Simulation summary

Task: estimate the PBE+D3(BJ) result for Mg substituting for As (next to 6 Te) in As2Te3 in C2/m (1 in 12).
Answer: substitution energy -1.18 eV

Task: estimate the GGA-PBEsol result for a neutral missing Se atom (VSe) in zinc-blende BeSe in F-43m (54 atoms per supercell).
Answer: mean outward shift of the defect site's first shell of neighbours -0.167 Å and largest shift of a host atom 0.167 Å

Task: estimate the GGA-PBEsol result for the (10-10) surface of ScAlN2 in R-3m (3.5 Å film).
Answer: ionization potential 4.21 eV

Task: estimate the HSE06@PBE result for the (11-20) surface of InAlN2 in P3m1 (8.3 Å film).
Answer: calculated smallest direct gap 1.803 eV
When Al0.5In0.5N (alloy, wurtzite, P63mc) is measured, the optical gap is 2.56 eV (film, sputtered on sapphire, degenerate n-type 10^20-10^21 cm-3, Burstein-Moss shifted).

Q: What does PW91 give for a slab cut parallel to the (0001) plane of Mn3Ir (~8 Å thick, outermost Mn replaced by Al)?
A: The work function is 4.48 eV.

Task: estimate the GGA-PBEsol result for the (001) facet of orthorhombic Sc2Pt in Pnma (4.1-Å-thick slab).
Answer: density of states within about 0.4 eV of the Fermi level 0.877 states/eV per atom

Q: What does SevenNet-0 (machine-learned potential) give for neutral antisite Ge on the Si sublattice (GeSi) (next to 1 Ge, 4 Si and 5 W) in monoclinic W2GeSi3 in P2/m (24-atom cell, chemical potentials of the pure elements)?
A: The defect formation energy is 0.70 eV.

Task: estimate the PBEsol+U result for the (100) facet of tetragonal HfTiO4 in I-4m2 (7.8-Å-thick slab).
Answer: surface energy 0.94 J/m²

Task: estimate the GGA-PBEsol result for the (100) facet of orthorhombic Cd5S4Se in Imm2 (8.3-Å-thick slab).
Answer: ionization potential 5.94 eV

Q: What does GGA-PBEsol give for Nb2WMo2 in C2/m?
A: The volume is 16.1 Å³ per atom.

Task: estimate the HSE06 hybrid DFT result for the (001) facet of orthorhombic CuTaS3 in Pnma (11.7-Å-thick slab).
Answer: ionization potential 6.17 eV

Task: estimate the rev-vdW-DF2 result for rhombohedral Lu4ScGaAl2O12 in R3.
Answer: hole mass (harmonic mean over directions) 1.775 m_e

Task: estimate the GGA-PBEsol result for the (100) facet of monoclinic Ni2Cu3 in C2/m (10.8-Å-thick slab).
Answer: surface energy 2.40 J/m²

Q: What does GGA-PBEsol give for Al substituting for Ge in a sheet of GeCrTe3 (1 in 6)?
A: The work function is 4.89 eV.

Task: estimate the r2SCAN0 result for neutral antisite Hg on the Se sublattice (HgSe) in rhombohedral HgCdSeTe in R3m (28 atoms per supercell) (remark: doubtful: the step to a band edge, which was taken from another method's bands, may not hold here).
Answer: calculated widest gap near the Fermi level 0.607 eV and calculated gap between filled and empty levels 0.366 eV

Task: estimate the GGA-PBEsol result for PdTeSe in P213.
Answer: energy of formation -0.32 eV per atom

Task: estimate the MACE-MPA-0 (machine-learned potential) result for the (100) facet of orthorhombic FeNiB2 in Pmn21 (6.1-Å-thick slab).
Answer: surface energy 2.47 J/m²

Task: estimate the HSE06@PBE result for the (001) facet of alpha-cristobalite SiO2 in P43212 (8.8-Å-thick slab).
Answer: calculated smallest direct gap 5.572 eV
In experiments on bulk SiO2 (P42/mnm), the optical gap is 8.75 eV (single crystal, 290 K, optical absorption threshold).

Task: estimate the GGA-PBE result for HfSnSi2O8 in Cmm2.
Answer: lattice constant a 6.383 Å, lattice constant b 6.434 Å, lattice constant c 5.989 Å, density 6.499 g/cm³, mean distance to the nearest neighbour 1.847 Å and mean distance from Sn to its 6 nearest neighbours 2.072 Å

Q: What does GGA-PBEsol give for monoclinic HfWNi4 in C2/m?
A: The shortest distance between two atoms is 2.459 Å.

Task: estimate the GLLB-SC result for the (11-20) facet of alpha-GeTe (4.2-Å-thick slab).
Answer: calculated band gap 1.07 eV
Experiment gives bulk GeTe (R3m) an optical gap of 0.8 eV (crystalline, approximate absorption edge, probably Burstein-shifted above the true gap).

Task: estimate the r2SCAN+rVV10 result for rhombohedral SnGeSSe in R3m.
Answer: mean electron mass 0.30 electron masses

Task: estimate the GGA-PBE result for a Ge substitutional on B (GeB) in a sheet of BP (1 out of 16).
Answer: largest spin moment on one atom 0.059 μB

Task: estimate the MACE-MPA-0 (machine-learned potential) result for orthorhombic VPtNi in Imm2.
Answer: shear modulus (Hill average) 103.8 GPa and Young's modulus (Hill average) 273.2 GPa

Q: What does PBEsol+D3(BJ) give for the (100) facet of θ-Al2Cu (9.1-Å-thick slab) (remark: doubtful: it includes the strain energy of another functional's geometry)?
A: The surface energy is 2.01 J/m².

Q: What does PBE+D3(BJ) give for InGaSSe in R3m?
A: The elastic constant C13 is 12.05 GPa, the elastic constant C33 is 37.01 GPa and the elastic constant C44 is 11.02 GPa.

Q: What does r2SCAN meta-GGA give for the (110) surface of Ti3CoPd2Ge3 in Amm2 (7.1 Å film) (remark: doubtful: it includes the strain energy of another functional's geometry)?
A: The surface energy is 1.96 J/m².

Q: What does HSE06@PBE give for the (11-20) facet of wurtzite SiGe in P63mc (H-terminated 5.9 Å slab)?
A: The ionization potential is 5.49 eV.

Task: estimate the MEAM (force field) result for CoNi6 in C2/m.
Answer: bulk modulus 196 GPa

Q: What does DFT-LDA give for a Ca substitutional on Ba (CaBa) in tetragonal BaMnGe in P4/nmm (with 12.5% calcium)?
A: The density of states within about 0.4 eV of the Fermi level is 0.877 states/eV per atom, the spin polarisation near the Fermi level is -22.87 %, the net spin moment of the cell is 16.43 μB and the largest spin moment on one atom is 2.079 μB.

Task: estimate the r2SCAN+D3(BJ) result for a neutral missing As atom (VAs) in rhombohedral NaBiAsBr in R3m (28 atoms per supercell).
Answer: net spin moment of the cell 0.999 μB and largest spin moment on one atom 0.141 μB

Task: estimate the HSE06@PBE result for a nanosheet of chloromagnesite (MgCl2) (N = 4 layers).
Answer: ionization potential 9.04 eV